Computed values

Pt₃Pb₃Bi₄ (100) surface [P4/m] / r2SCAN meta-GGA / surface formation energy: 0.48 J m-2
LaSn [Cmcm] / r2SCAN meta-GGA / energy cost of the most favourable interchange of two atoms of different species: 3.24 eV
LiCa₃CuO₆ [R-3c] / r2SCAN meta-GGA / modulus of rigidity (G): 67 GPa / Young's modulus: 169 GPa
K₄Bi₂S (20-1) surface [C2/m] / r2SCAN meta-GGA (remark: on (20−1), C next to K, O to Bi and K) / Ea(CO₂(g) dissociative adsorption, r2SCAN): 0.55 eV / kinetic barrier to dissociation of surface-bound CO₂ with the r2SCAN meta-GGA: 1.91 eV / DFT-r2SCAN transition-state energy for bond cleavage in CO₂: 0.55 eV / DFT-r2SCAN energy of side-by-side CO₂ dissociation products: 0.44 eV
Rb2Si2O5 [Ibam] / r2SCAN meta-GGA / net magnetic moment μ: 0.00 Bohr magnetons per atom
LaSb₃S₆ [P2₁/m] / r2SCAN+D4 / net magnetic moment μ: 0.00 Bohr magnetons per atom
Ca₃Hf₅C₅O₃ [R3m] / r2SCAN meta-GGA (remark: the magnetic order is undecided) / max. atomic moment: 0.15 Bohr magnetons / Js: 0.02 T / magnitude of the spin polarization at the Fermi level: 21 % / energy gain of the FM state over the most stable alternative spin configuration: 0.0 meV per magnetic atom
LiP₃ [Cmcm] / r2SCAN+rVV10 / density ρ: 2.15 g/cm3 / energy above the lowest-energy combination of other phases: 95 meV atom⁻¹ / cohesive energy: 3.33 eV/atom / DOS at EF: 0.23 per eV per atom
NiCuSn2 [P-3m1] / r2SCAN meta-GGA / bulk modulus B: 107 GPa
columbite-type ZnV₂O₆ / r2SCAN meta-GGA / volume: 10.0 Å^3/atom [experiment: ZnV2O6 (C2): volume 11.07 Å³/atom (diffraction)]
BaSb2O6 [P-31m] / r2SCAN meta-GGA / formation energy: -2.08 eV/atom
SrO (01-12) surface [R-3m] / RPBE (remark: on (01−12), C next to Sr, H to O) / dissociative chemisorption energy of CH₄ with fragments on neighbouring sites at the RPBE level: 0.21 eV
CrW₅O₁₈ [P2₁] / r2SCAN meta-GGA / volume: 13.7 Å^3/atom
CuZr2O5 [P21/c] / r2SCAN+U+rVV10 / volume: 11.4 Å^3/atom
Cu2Ti3O8 [C2/m], (31-1) surface / r2SCAN+U+rVV10 / surface formation energy: 0.90 J m-2
Y₂PdN (001) surface [Cmcm] / DFT-LDA / surface formation energy: 1.33 J m-2
La2AuSb4 [P-4m2] / DFT (PBEsol) / density ρ: 8.16 g/cm3 / energy above the lowest-energy combination of other phases: 16 meV atom⁻¹ / DOS at EF: 0.46 per eV per atom
AgAl3AsPS2 [Pmc21] / HSE06 hybrid DFT / computed bandgap: 2.77 eV
Mn5Ga2Si [I4/mmm], (116) surface / r2SCAN meta-GGA / surface formation energy: 1.62 J m-2
Ta₃Ir₁₂Ge₂ [C222] / DFT (PBEsol) / density ρ: 19.53 g/cm3 / energy above the lowest-energy combination of other phases: 68 meV atom⁻¹ / DOS at EF: 0.47 per eV per atom
In₂TeO₅ (012) surface [Pnma] / r2SCAN meta-GGA (remark: perhaps lowered by a distortion) / surface formation energy: 0.54 J m-2
Co₃Al₄ [R-3m] / r2SCAN meta-GGA / formation energy: -0.40 eV/atom
Ti₁₇Ru₂₅Rh₆Ge₁₆ [I-43m] / r2SCAN meta-GGA / volume: 13.9 Å^3/atom
KCoMnTe₂ [Cc] / r2SCAN meta-GGA / computed bandgap: 1.01 eV
Fe₂NiRhSbAs₇ [P1] / r2SCAN meta-GGA / density ρ: 7.64 g/cm3 / energy above the lowest-energy combination of other phases: 42 meV atom⁻¹ / cohesive energy: 3.75 eV/atom / DOS at EF: 0.09 per eV per atom
MgPd5Ag2 [P2/m] / r2SCAN meta-GGA / net magnetic moment μ: 0.00 Bohr magnetons per atom
RbAg₇Bi₈F₃₂ (100) surface [P4/mmm] / r2SCAN meta-GGA / surface formation energy: 0.36 J m-2
Ti7Nb2N9 [R-3m], neutral N vacancy, N-rich / r2SCAN meta-GGA / formation enthalpy: 2.99 eV
BaSc₈Sn₂Te₈ [Pmma] / r2SCAN meta-GGA / density ρ: 5.22 g/cm3 / energy above the lowest-energy combination of other phases: 35 meV atom⁻¹ / cohesive energy: 4.41 eV/atom / DOS at EF: 0.38 per eV per atom
Ta₂Nb₂C₃As [P6₃/mmc] / r2SCAN meta-GGA / volume: 12.6 Å^3/atom
Zr₁₃Hg₆N₈ [R-3m] / r2SCAN meta-GGA / volume: 16.2 Å^3/atom
CsNdTe₂ [R-3m] / a fit to the RPA's screening (on r2SCAN's bands) / reciprocal screening length: 1.13 Å⁻¹